Calculated properties

crystal; space group; system; functional; computed min. direct gap [eV]; experiment
Ta2O5; Pmmn; -; HSE06@PBE; 4.552; Ta2O5 (Amm2): band gap = 4.0 eV (powder, diffuse reflectance)
Ti2Sn3O10; No. 35; -; PBE; 1.803; -
TaLiS2; No. 194; -; r2SCAN; 0.928; -
4H-SiC; No. 186; under biaxial strain of +1% in the (10-10) plane, other dimensions fixed; PBE0@PBE; 4.990; unstrained SiC (3C, F-43m): smallest direct gap = 6.0 eV (298 K)
ordered Sn0.125Si0.875; No. 6; -; PBE0@PBE; 1.356; -
GeSnS2; P4mm; -; PBE+D2; 0.558; -
ordered WS0.5Se1.5; No. 156; -; PBE0@PBE; 2.493; -
ordered Zr0.5Ti0.5O2; No. 125; -; HSE03; 4.371; Zr0.5Ti0.5O2 (alloy, Pbcn): band gap = 3.65 eV (diffuse reflectance at room temperature)
cuprite (Cu2O); -; ε_biax = +2.4% in the (110) plane; GW (G0W0@PBE); 1.070; unstrained Cu2O (cubic, Pn-3m): band gap = 2.17 eV (298 K)
SnPt2Se6; -; free-standing 2D crystal, strained +0.5% along both in-plane axes; PBEsol; 1.311; -
α-B6O; -; uniaxial strain ∥ [0001]: -4.5%; PBEsol; 1.913; -
BiSbTe3; -; sheet, +1.6% biaxial strain in its plane; GLLB-SC; 1.567; -
GeSi2; No. 119; ε_biax = +0.5% in the (001) plane; PBEsol; 0.450; -
LiH; Fm-3m; -1.6% uniaxial strain along [111]; PBEsol+D3(BJ); 2.645; -
Sn7ZnO8; No. 25; ε_biax = -0.5% in the (001) plane; HSE06@PBE; 1.866; -
InGaS3; No. 8; -; PBEsol; 1.285; InGaS3 (P61): band gap = 2.73 eV (imaging spectroscopic ellipsometry)